First-principles data

compound & symmetry & case & experiment & method & remark & volume [Å³ per atom] \\
\hline
ZrI4 & P-43m & +1% biaxial strain in the (001) plane & - & rev-vdW-DF2 & - & 47 \\
YAgSTe & Pmm2, #25 & (001)-plane biaxial strain: +1% & - & PET-OMat-S+D3(BJ) (machine-learned potential) & - & 25 \\
monoclinic potassium hexachlorostannate & - & - & K2SnCl6 (P4/mnc): volume 27.61 Å³/atom (diffraction) & DFT (PBEsol) & - & 28 \\
Ga₂NSb & P3m1, #156 & - & - & DFT (PBE) & - & 20 \\
K (potassium) & R3̄m, #166 & - & K (Im-3m): volume 75.62 Å³/atom (diffraction) & PET-OMat-S (machine-learned potential) & - & 73 \\
Ba₂OsH₆ & Fm3̄m, #225 & - & - & DFT (PBE) & - & 15 \\
Nb₂CN & P3m1, #156 & +2.4% uniaxial strain parallel to [11̄00] & - & PET-OMat-S (machine-learned potential) & doubtful: it relaxed to a cell whose proportions differ from the given one's by over 8% & 14 \\
BaSrMn2O6 & P63/mmc & - & - & DFT (PBEsol) & not the ground state & 12 \\
rock-salt lead selenide & - & - & volume 28.71 Å³/atom (diffraction) & DFT (PBEsol) & - & 28 \\
B5NP4 & Cm & -2% uniaxial strain along [010] & - & DFT (PBEsol) & - & 10 \\
ordered Hf₀.₇₅Ti₀.₂₅Te₂ & P2/m, #10 & - & - & PBE+D3(BJ) & - & 28 \\
BaSrZr2O6 & Imm2 & - & - & MACE-MPA-0+D3(BJ) (machine-learned potential) & - & 15 \\